Computed values

As measured, HgIn2Te4 (I-4) has a volume of 33.81 Å³/atom (diffraction). Calculations on orthorhombic HgIn<sub>2</sub>Te<sub>4</sub> in #39 with DFT (LDA) yield a volume per atom of 33.8 A^3/atom.

Calculations on CsLuTi2O6 in Amm2 with PBEsol+U yield a volume per atom of 12.5 A^3/atom.

Calculations on orthorhombic Li<sub>2</sub>MnCoO<sub>3</sub> in #19 with PBE+U yield a volume per atom of 10.9 A^3/atom.

With DFT-PBEsol, we obtain for rhombohedral MgZnO<sub>2</sub> in #166 (+1% uniaxial strain along [11-20]) a volume per atom of 9.6 A^3/atom.

Calculations on trigonal CdZnO<sub>2</sub> in #156 (-1% biaxial strain in the (0001) plane) with MACE-MPA-0+D3(BJ) (machine-learned potential) yield a volume per atom of 14.1 A^3/atom.

Calculations on ScFe2Ge2 in Pbcm with DFT-PBE yield a volume per atom of 14.4 A^3/atom.

With SevenNet-l3i5 (machine-learned potential), we obtain for orthorhombic HfMoSi in #62 a volume per atom of 16.7 A^3/atom.

With PET-OMAD-S (machine-learned potential), we obtain for orthorhombic HfNb<sub>7</sub>N<sub>8</sub> in #65 a volume per atom of 10.6 A^3/atom.

With SevenNet-0 (machine-learned potential), we obtain for monoclinic Bi<sub>4</sub>AsO<sub>4</sub>I in #12 (-1.5% uniaxial strain along [001]) a volume per atom of 20.4 A^3/atom.

Calculations on trigonal Mg3SSeTe in P3m1, #156 with DFT-PBEsol yield a volume per atom of 27.1 A^3/atom.

Calculations on Ga3PNSb in P3m1 with PET-OMAD-S (machine-learned potential) yield a volume per atom of 19.4 A^3/atom.

Measurements on SiC (P3m1) find a volume of 10.34 Å³/atom (diffraction). Calculations on 15R-SiC in R3m with SevenNet-0 (machine-learned potential) yield a volume per atom of 10.5 A^3/atom.